DFT results

DFT (r2SCAN) run on CuSi3Sr3Zn2 (space group Cmcm, no. 63) finished: average energy of a set of vacancies = 1.98 eV
hybrid DFT (HSE06) run on Be2CuGaTe4 (space group I-4, no. 82) finished: E_form = -0.45 eV/atom
r²SCAN (on a learned potential's structures, which DFT didn't relax again where its forces were small, with any size correction from that potential's own relaxations) run on magnesium sulfide (space group P4/m, no. 83), ion: Cu, by: interstitial, directions: 1 (remark: here with no correction for the supercell's size) finished: lowest energy barrier for long-range migration of interstitial Cu = 2.01 eV
DFT (r2SCAN) run on C4Nb5 (space group I4/m, no. 87) finished: compression modulus = 253 GPa
HSEsol run on Mg23S6SnTe18 (space group Amm2, no. 38) finished: calculated E_g^SOC = 1.23 eV, density = 3.62 g/cm3, signed distance to the hull of all other phases (positive above) = 68 meV atom⁻¹
r²SCAN+rVV10 run on Cu2MgS4Si (space group I-42m, no. 121) finished: shear modulus G = 32 GPa, tensile modulus = 84 GPa
DFT (r2SCAN) run on IrNiSi2 (space group Pmn21, no. 31) finished: density = 9.63 g/cm3, signed distance to the hull of all other phases (positive above) = 0 meV atom⁻¹, cohesive energy (E_coh) = 5.92 eV/atom, Fermi-level density of states = 0.15 per eV per atom
r²SCAN+rVV10 run on BaCdTe4Ti (space group Ama2, no. 40) finished: volume = 36.2 A^3/atom
DFT (PBEsol) run on Rh3In5Te2 (space group I-43m) finished: volume = 20.6 A^3/atom
DFT (r2SCAN) run on Aurivillius-phase Bi2O9W2 (space group Pbcn, no. 60) finished: volume = 13.6 A^3/atom [measured: volume 13.41 Å³/atom (298 K, diffraction)]
r²SCAN+rVV10 run on Cs4F19K3Mg6 (space group I4/mmm, no. 139) finished: volume = 14.3 A^3/atom
DFT (r2SCAN) run on Cu2Li2SeSiTe3 (space group Cm, no. 8) finished: net magnetic moment μ = 0.00 μB per atom
r²SCAN+U run on nickel chromate(021) surface (space group Cmcm, no. 63) finished: surface energy σ = 0.72 J/m²
DFT (PBEsol) run on BaLa4Al3Si7 (space group P-6m2) finished: net magnetic moment μ = 0.00 μB per atom
r²SCAN+U run on Al3O6V(10-1) surface (space group P-1, no. 2) finished: surface energy σ = 1.71 J/m²
DFT (PBEsol) run on Al3Pd(110) surface (space group Cmcm, no. 63) finished: surface energy σ = 1.10 J/m²